NbTaLiNaO6 (#146), Vac(Li)⁰, 40-site supercell, all Δμ = 0 relative to the elemental phases
functional: r²SCAN
defect formation enthalpy ΔHf: 5.94 eV

SnF2 (#92)
functional: HSE06@PBE
calculated band gap Eg: 4.15 eV

TaAlO4 (#13)
functional: CHGNet 0.3.0 (machine-learned potential)
mean atomic volume: 10.3 Å³ per atom
lab value: TaAlO4 (C2/m): volume = 11.73 Å³/atom (diffraction)

CuAu-ordered GaInSb2, Vac(In)⁰, 32-atom simulation cell
functional: DFT-LDA
remark: doubtful
total magnetization of the cell: 0.000 μ_B
largest local spin magnetic moment μ_spin: 0.000 μ_B

hcp Ru (#194)
functional: EAM (force field)
mean atomic volume: 13.6 Å³ per atom
lab value: volume = 13.57 Å³/atom (diffraction)

RuMo (#187), (11-20) surface plane, film 5.5 angstroms in thickness
functional: GGA-PBE
workfunction: 4.33 eV

alpha-quartz GeO2 (#152), (0001) surface plane, film 9.5 angstroms in thickness
functional: MACE-MPA-0 (machine-learned potential)
surface energy γ: 0.49 J m⁻²

Mo2W5Ta (#6), Vac(W)⁰ (next to 2 Mo, 2 Ta and 4 W), 32-site supercell, all Δμ = 0 relative to the elemental phases
functional: GGA-PBEsol
defect formation enthalpy ΔHf: 4.04 eV